DFT results

Ni3CoHf2Si4 [P-4m2, tetragonal] by r²SCAN → electronic DOS in a window of about ±0.4 eV centered on the Fermi energy 0.471 states/eV per atom, DOS spin polarization near EF 5.54 %, G_VRH 93.72 GPa, modulus of elasticity (Hill average) 241.2 GPa, c11 283.1 GPa, c12 114.5 GPa
Y166 [P6/mmm, hexagonal] by r2SCAN+rVV10 → electronic DOS in a window of about ±0.4 eV centered on the Fermi energy 0.647 states/eV per atom, DOS spin polarization near EF -42.63 %, highest spin moment of any atom 3.813 μB; vs measured: ordered moment = 1.95 μB (single crystal, for Mn, 1.5 K, single-crystal neutron diffraction)
Ga5U3 [Cmmm, orthorhombic], Ge_Ga (site 2 of 3), doped with 10% germanium by BEEF-vdW → electronic DOS in a window of about ±0.4 eV centered on the Fermi energy 1.408 states/eV per atom, DOS spin polarization near EF 39.35 %, M_tot per cell 14.57 μB, highest spin moment of any atom 2.406 μB
Al10MoW [P312, trigonal] by optB88-vdW → electronic DOS in a window of about ±0.4 eV centered on the Fermi energy 0.192 states/eV per atom
GaV5Ge2 [C2/c, monoclinic], v_V^× (6-fold site), 32-atom supercell by HISS → electronic DOS in a window of about ±0.4 eV centered on the Fermi energy 0.497 states/eV per atom
Bi2Pd2Sr [P-1, triclinic] by HSE → electronic DOS in a window of about ±0.4 eV centered on the Fermi energy 0.385 states/eV per atom
PtPd15Ge8Si8 [I4mm, tetragonal] by HSE → electronic DOS in a window of about ±0.4 eV centered on the Fermi energy 0.217 states/eV per atom
niobium digermanide [P3212, trigonal], vanadium-on-Nb substitution, site fraction 1/9 by r2SCAN+SOC → electronic DOS in a window of about ±0.4 eV centered on the Fermi energy 0.350 states/eV per atom
Ni12Zr2Si7 [P-3, trigonal], Sb_Si (6-fold site), site fraction 1/14 by OFR2 → electronic DOS in a window of about ±0.4 eV centered on the Fermi energy 0.545 states/eV per atom
MoSi7C8 [P3m1, trigonal], B_C (site 2 of 8), doped with 4.17% boron by GGA-PBEsol → electronic DOS in a window of about ±0.4 eV centered on the Fermi energy 0.167 states/eV per atom
AlMo4GeC2 [Amm2, orthorhombic] by SOGGA11 → electronic DOS in a window of about ±0.4 eV centered on the Fermi energy 0.604 states/eV per atom
CuRh2Zr [P4/mmm, tetragonal], V_Rh^×, 32-atom supercell by HSE (remark: doubtful) → electronic DOS in a window of about ±0.4 eV centered on the Fermi energy 0.414 states/eV per atom
In2CuNb [P4/mmm, tetragonal], Ti_Nb, site fraction 1/8 by optPBE-vdW → electronic DOS in a window of about ±0.4 eV centered on the Fermi energy 0.350 states/eV per atom
Al5PtWNb [Pmm2, orthorhombic] by r²SCAN → electronic DOS in a window of about ±0.4 eV centered on the Fermi energy 0.407 states/eV per atom
La6P5S [C2/m] by GGA-PBEsol → electronic DOS in a window of about ±0.4 eV centered on the Fermi energy 0.207 states/eV per atom, G_VRH 47.27 GPa, modulus of elasticity (Hill average) 118.6 GPa, ν_VRH 0.255, aggregate compressional wave velocity VP 5.179 km s⁻¹, speed of sound (shear waves, polycrystal) 2.971 km s⁻¹
CdLiRb2F6 [Fm-3m, cubic], K_Li, site fraction 1/4 by HSE → electronic DOS in a window of about ±0.4 eV centered on the Fermi energy 0.397 states/eV per atom
YLa2MgO [P4/mmm, tetragonal], Y_La^×, 30-atom supercell by r²SCAN → electronic DOS in a window of about ±0.4 eV centered on the Fermi energy 0.800 states/eV per atom
Si6C5Ge [Pm, monoclinic], B_C (site 3 of 5), site fraction 1/10 by HSEsol → electronic DOS in a window of about ±0.4 eV centered on the Fermi energy 0.025 states/eV per atom
InPd4Y5 [P4/mmm, tetragonal], La_Y (14-fold site), site fraction 1/20 by r²SCAN → electronic DOS in a window of about ±0.4 eV centered on the Fermi energy 0.601 states/eV per atom
Ru3TaB [Pm-3m, cubic], Nb_Ta, site fraction 1/8 by rMS-RPBEl → electronic DOS in a window of about ±0.4 eV centered on the Fermi energy 0.291 states/eV per atom
Si6C [R3m], neutral Si vacancy (site 10 of 12), 42-atom cell by r²SCAN → electronic DOS in a window of about ±0.4 eV centered on the Fermi energy 0.178 states/eV per atom
Ti5Se4 [I4/m], Na substituting for Ti (7-fold site), 10% Na by r²SCAN → electronic DOS in a window of about ±0.4 eV centered on the Fermi energy 0.748 states/eV per atom
Al12Mo2NbTi [I4/mmm, tetragonal], Nb_Al^× (next to 8 Al and 4 Mo), 32-atom supercell by mBEEF → electronic DOS in a window of about ±0.4 eV centered on the Fermi energy 0.352 states/eV per atom
In3Te4 [R-3m], Bi substituting for In (site 1 of 2), 1 in 12 by N12-SX → electronic DOS in a window of about ±0.4 eV centered on the Fermi energy 0.233 states/eV per atom
TaIr2Cu [P4/mmm] by optPBE-vdW → electronic DOS in a window of about ±0.4 eV centered on the Fermi energy 0.286 states/eV per atom
tetragonal CuSrO2, In_Cu, site fraction 1/8 by r²SCAN (remark: doubtful: the cells may be in different spin or electronic states, so their differences needn't come from the stated change) → electronic DOS in a window of about ±0.4 eV centered on the Fermi energy 0.156 states/eV per atom
NiMgP [P63/mmc, hexagonal], B_P, site fraction 1/8 by AM05 → electronic DOS in a window of about ±0.4 eV centered on the Fermi energy 0.452 states/eV per atom
Ga5Co2La [Immm, orthorhombic] by r2SCAN+rVV10 → electronic DOS in a window of about ±0.4 eV centered on the Fermi energy 0.525 states/eV per atom
Hf5S3Se5Te2 [P3m1], I substituting for Se (site 2 of 5), 1 in 15 by HSE06+D3(BJ) → electronic DOS in a window of about ±0.4 eV centered on the Fermi energy 0.180 states/eV per atom
Nb3W5 [Im-3m] by GGA-PBEsol → electronic DOS in a window of about ±0.4 eV centered on the Fermi energy 0.517 states/eV per atom
Hf3Si2 [P4/mbm, tetragonal], V_Hf^× (6-fold site), 30-atom supercell by HSE → electronic DOS in a window of about ±0.4 eV centered on the Fermi energy 0.498 states/eV per atom
Ca2SnSb2 [C2/m] by GGA-PBEsol → electronic DOS in a window of about ±0.4 eV centered on the Fermi energy 0.394 states/eV per atom